According to HSE, LuZn3GaO6 (lutetium zinc gallium oxide) in R3m, No. 160 has a calculated least direct gap of 3.27 eV, a density of 6.73 g/cm³ and an energy above competing phases of 30 meV/atom. At the r²SCAN level, CaAgSb (calcium silver antimonide) in Pnma, No. 62 shows a net magnetic moment of 0.00 μB per atom. According to HSE, scheelite-type NaTcO4 has a calculated least direct gap of 4.21 eV. According to GGA-PBEsol, Ni6Al2B (nickel aluminum boride) in Fm-3m, No. 225 has a mean linear thermal expansion at 300 K in the full quasi-harmonic approximation by PBEsol of 10.4 10⁻⁶/K and a share of the positive part of the expansion at 300 K that modes with a negative Grüneisen parameter cancel, by PBEsol of 0.00 %. At the HSE level, Y2Hf2O7 pyrochlore shows a calculated least direct gap of 4.77 eV. At the r²SCAN with the coupling to phonons level, Y3Ni6Ga2 intermetallic in Im-3m, No. 229 shows a Sommerfeld coefficient γ in r2SCAN of 21.64 mJ/(mol K²). According to HSE06+D3, SmAlH6 (samarium aluminum hydride) in R-3m, No. 166 (remark: 4f moments left out) has a net magnetic moment of 0.00 μB per atom. At the HSE level, SrTe3O8 in C2/c shows a formation energy of -1.39 eV per atom. According to r²SCAN, CaZn2 intermetallic in Imma, No. 74 has a resistivity at 300 K of a square wire 8 nm wide in r2SCAN, with any correction for spin-orbit coupling of 35.8 μΩ cm, a Drude lifetime of the electrons at 300 K in r2SCAN, with any correction for spin-orbit coupling of 10.6 fs, a phonon-limited resistivity at 77 K by Ziman's formula in r2SCAN, with any correction for spin-orbit coupling of 3.89 μΩ cm, a plasma energy in r2SCAN, with any correction for spin-orbit coupling of 4.67 eV, a rise of the phonon-limited resistivity with temperature at 300 K in r2SCAN, with any correction for spin-orbit coupling of 0.351 % per K and a ratio of the highest to the lowest resistivity by direction of 1.42. At the Boltzmann equation in the hybrid HSE06 level, In5SnSb3Te in P1, No. 1 shows a share of the lattice thermal conductivity that is tunnelling between modes at 300 K by the Boltzmann equation in HSE06 of 1.66 % and a mean width of the phonons, as a share of their frequency, in HSE06 at 300 K of 1.2 %. According to r²SCAN, Sc6MoO12 (scandium molybdenum oxide) in R-3, No. 148 has a lattice thermal conductivity in its best direction at 300 K by the Boltzmann equation in r2SCAN of 5.77 W/(m K). According to r²SCAN, ScInTe3 (scandium indium telluride) in Cmc21, No. 36 has an electronic permittivity of 9.65. According to r²SCAN, CuGaTeS in I212121, No. 24 (temperature: 300) has a lattice thermal conductivity in its best direction at 300 K by the Boltzmann equation in r2SCAN of 5.75 W/(m K), a mean lattice thermal conductivity with one isotope of each element at 300 K by the Boltzmann equation in r2SCAN of 5.54 W/(m K), a share of the heat-carrying phonons' scattering that is by four-phonon collisions at 300 K by the Boltzmann equation in r2SCAN of 12.8 %, a free path beyond which half of the heat is carried at 300 K by the Boltzmann equation in r2SCAN of 106.1 nm, a lattice thermal conductivity along a at 300 K by the Boltzmann equation in r2SCAN of 5.75 W/(m K) and a lattice thermal conductivity along b at 300 K by the Boltzmann equation in r2SCAN of 5.39 W/(m K). According to r²SCAN, from the Fermi surface, WTe2 in Pmn21 has a mean plasma frequency of 0.91 eV. According to r²SCAN+rVV10, the (041) surface plane of ZrSnTe4 (zirconium tin telluride) in Cmc21, No. 36 has a surface energy of 0.24 J/m². At the r²SCAN level, Lu2(CN2)3 in R-3c, No. 167 shows a formation energy of -0.91 eV per atom. At the r²SCAN+rVV10 level, the (310) surface plane of Ba3O2 (barium oxide) in I41md, No. 109 (remark: perhaps lowered by a distortion) shows a surface energy of 0.34 J/m². At the r²SCAN level, Ni3(O2)4 in R-3, No. 148 shows a density of 5.02 g/cm³, a cohesive energy of 3.89 eV/atom and a states at Fermi level of 0.30 per eV per atom. At the r²SCAN+rVV10 level, WF6 in Pnma shows a shear modulus of 10 GPa and a Young's modulus of 25 GPa. According to r²SCAN, TiV2C2 in Immm has a calculated band gap of 0.00 eV. According to r²SCAN, Sn3SiO8 in P3221, No. 154 has a shear modulus of 8 GPa and a Young's modulus of 22 GPa. According to linear response in r²SCAN, Ho3N2 (holmium nitride) in P-3m1, No. 164 has an electron-phonon coupling λ of 0.24. At the the Boltzmann equation for a metal (r²SCAN, scaled by Ziman's formula, with PBEsol's spin-orbit correction) level, Hf2ReZn intermetallic in Fm-3m, No. 225 shows a phonon-limited resistivity at 77 K by Ziman's formula in r2SCAN, with any correction for spin-orbit coupling of 3.75 μΩ cm. At the r²SCAN0 level, Dy3GaO6 in Cmc21 shows a volume of 13.0 Å³ per atom. In the lab, Dy3GaO6 (Cmc21) shows a volume of 13.43 Å³/atom (diffraction).